Computed values

* GaInSeTe, 2D slab: GGA-PBE computed band gap 0.53 eV
* rutile vanadium(IV) oxide (100), t<sub>film</sub> = 4.5 Å: GGA-PBEsol work function 5.39 eV; vs measured: VO2 (P21/c): work function 4.81 eV
* AgBi<sub>2</sub>CuLi<sub>4</sub> in R3m, Sn-for-Bi substitution (next to 3 Ag, 1 Cu and 10 Li), x_Sn = 25%: SCAN density of states within about 0.4 eV of the Fermi level 0.120 states/eV per atom
* C<sub>2</sub>NbSiTa<sub>2</sub> (110) in I4mm, t<sub>film</sub> = 6.6 Å: r2SCAN+rVV10 (remark: doubtful: it includes the strain energy of another functional's geometry) surface energy 2.03 J/m2
* CFO<sub>3</sub>RbSr (11-20) in P-6m2, t<sub>film</sub> = 13.2 Å: r²SCAN ionization energy 5.55 eV
* HfNTi (010) in Cmmm, t<sub>film</sub> = 3.7 Å: PET-MAD-S 1.6 (machine-learned potential) surface energy 2.67 J/m2
* MgO (magnesium monoxide) in Fm-3m, (110) facet, t<sub>film</sub> = 9.0 Å: PBE+D3(BJ) (remark: doubtful: it includes the strain energy of another functional's geometry) surface energy 2.63 J/m2; vs measured: MgO (Fm-3m): mean surface energy 1 J/m² (298 K)
* CoGePtSi (010) in Pmc2<sub>1</sub>, t<sub>film</sub> = 18.1 Å: LDA work function 4.97 eV
* MoN (molybdenum mononitride) in P6<sub>3</sub>/mmc, Mn-for-Mo substitution (site 1 of 2), biaxial ε<sub>∥</sub> = -0.8% on (0001), doping level 1/16: r²SCAN (remark: doubtful) substitution energy 0.21 eV
* AlAsGa<sub>2</sub>N<sub>2</sub> in P3m1: PET-OMat-S (machine-learned potential) bulk modulus 109 GPa
* LaAl4 in I4/mmm, (100) surface, 4.3 Å film: WC (remark: doubtful) density of states within about 0.2 eV of the Fermi level 0.684 states/eV per atom
* C<sub>7</sub>Ta<sub>5</sub>Zr<sub>2</sub> in P-1, W-for-Ta substitution (site 1 of 3), site fraction 1/10: r²SCAN substitution energy 1.91 eV
* Nb<sub>3</sub>Te<sub>4</sub> (0001) in P6<sub>3</sub>/m, t<sub>film</sub> = 3.6 Å: GGA-PBE density of states within about 0.2 eV of the Fermi level 0.756 states/eV per atom
* fluorite-type lutetium dihydride in Fm-3m: GGA-PBEsol lattice constant a 4.956 Å, density 9.655 g/cm³, mean distance to the nearest neighbour 2.146 Å, shortest distance between two atoms 2.146 Å; vs measured: a = 5.033 Å (cubic fluorite-type, powder), density 9.22 g/cm³ (fluorite)
* Al<sub>9</sub>Ir<sub>2</sub> (001) in P2<sub>1</sub>/c, t<sub>film</sub> = 8.7 Å: GGA-PBE work function 4.35 eV
* As<sub>2</sub>Cd<sub>2</sub>Eu (0001) in P-3m1, t<sub>film</sub> = 21.8 Å: GGA-PBE mean distance to the nearest neighbour 2.806 Å, distance between the film's outermost nuclei 19.38 Å, shortest distance between two atoms 2.668 Å
* Al<sub>2</sub>Ti in Cmmm: GGA-PBEsol energy of formation -0.44 eV/atom
* SnGe4STe4 in Cm: HSE06@PBE computed widest gap near the Fermi level 0.880 eV, computed gap between filled and empty levels 0.880 eV
* LiInO2 in R-3m, (11-20) surface, 9.5 Å film: LDA electron affinity 4.28 eV
* Al<sub>2</sub>As<sub>2</sub>In<sub>3</sub>Sb<sub>3</sub> (100) in Imm2, t<sub>film</sub> = 8.9 Å: LDA electron affinity 4.16 eV
* AlAsGaN in P3m1, neutral antisite As on the Ga sublattice (4-fold site), 32-atom supercell, referenced to the pure elements: GGA-PBEsol (remark: doubtful: it includes the strain energy of another functional's geometry) defect formation energy 1.17 eV
* CN<sub>2</sub>Nb<sub>2</sub>Ta in P3m1: GGA-PBE energy of formation -0.89 eV/atom
* GeSi<sub>3</sub> in Cc: GGA-PBE (remark: doubtful) density of states within about 0.2 eV of the Fermi level 0.107 states/eV per atom
* GaInS<sub>2</sub>, neutral S vacancy (next to 3 In) in a sheet, calculated in a cell of 36 atoms: r²SCAN height between the outermost atoms 5.051 Å, mean outward shift of the defect site's first shell of neighbours -0.246 Å, largest shift of a host atom 0.288 Å
* wurtzite zinc monoselenide: LDA (remark: doubtful: it includes the strain energy of another functional's geometry) energy of formation -0.55 eV/atom; vs measured: ZnSe (F-43m): formation enthalpy -163 kJ/mol (298 K)
* B11 AgTi in P4/nmm: EAM (force field) volume 17.7 Å³/atom; vs measured: AgTi (P4/mmm): volume 17.17 Å³/atom (diffraction)
* HfO<sub>2</sub> (hafnium(IV) oxide) in P-3m1, As-for-O substitution, site fraction 1/18: LDA (remark: doubtful: it includes the strain energy of another functional's geometry) substitution energy 7.13 eV
* AlCuTi<sub>2</sub> in Cmmm, Zr-for-Ti substitution, x_Zr = 25%: rSCAN density of states within about 0.4 eV of the Fermi level 0.865 states/eV per atom
* ZnCuF4 in I4/mcm: GGA-PBE (remark: doubtful) mean electron mass 3.02 m_e
* AlN in Fm-3m, (001) surface, 10.1 Å film: r²SCAN (remark: doubtful: it includes the strain energy of another functional's geometry) surface energy 1.60 J/m2
* GeI<sub>8</sub>Sn<sub>3</sub> in R-3m: LDA mean electron mass 0.28 m_e
* Ga<sub>4</sub>InN<sub>5</sub> in I-4, neutral N vacancy (next to 3 Ga and 1 In), 30-atom supercell, referenced to the pure elements: GGA-PBEsol defect formation energy 3.10 eV